Computed values

We ran DFT-r2SCAN on ZrSi2-type LuGe<sub>2</sub> and found that its lowest energy change on exchanging the positions of two dissimilar atoms is 2.57 eV. When the (110) surface of CuSi in Immm is calculated with DFT-PBEsol, the work function Φ is 4.78 eV. When Y<sub>3</sub>GaO(130) surface in Cmcm, #63 is calculated with r2SCAN+rVV10, the work function Φ is 3.31 eV. We ran DFT-r2SCAN on Os<sub>7</sub>B<sub>3</sub> in P6<sub>3</sub>mc, #186 and found that its G is 109 GPa and its modulus of elasticity is 298 GPa. When Sc<sub>2</sub>SiTe in R-3m, #166 is calculated with r2SCAN+rVV10, the elongation of the equilibrium crystal habit is 1, the flatness of the Wulff construction is 1.03, the Wulff area fraction of the main facet family is 93 %, the area-averaged γ of the equilibrium crystal shape (ECS) is 0.845 J/m^2, the formation energy E<sub>f</sub> of 5 nm NPs is -0.912 eV/atom and the degree of sphericity of the equilibrium crystal habit is 0.82. As measured, InAs0.50Sb0.50 (alloy, zinc blende, F-43m) has a band gap of 0.11 eV (film, 5 K, magneto-infrared transmission). We ran QSGW on In<sub>2</sub>SbAs in P-4m2, #115 and found that its minimum direct band gap (QSGW) is 0.28 eV. We ran DFT-r2SCAN on Er<sub>2</sub>FeGa<sub>8</sub> in P4/mmm, #123 (remark: 4f levels left out) and found that its calculated band gap E<sub>g</sub> is 0.00 eV. We ran r2SCAN+rVV10 on Sm<sub>2</sub>MgSe<sub>4</sub>(100) surface in Fd-3m, #227 and found that its surface energy is 0.63 J/m^2.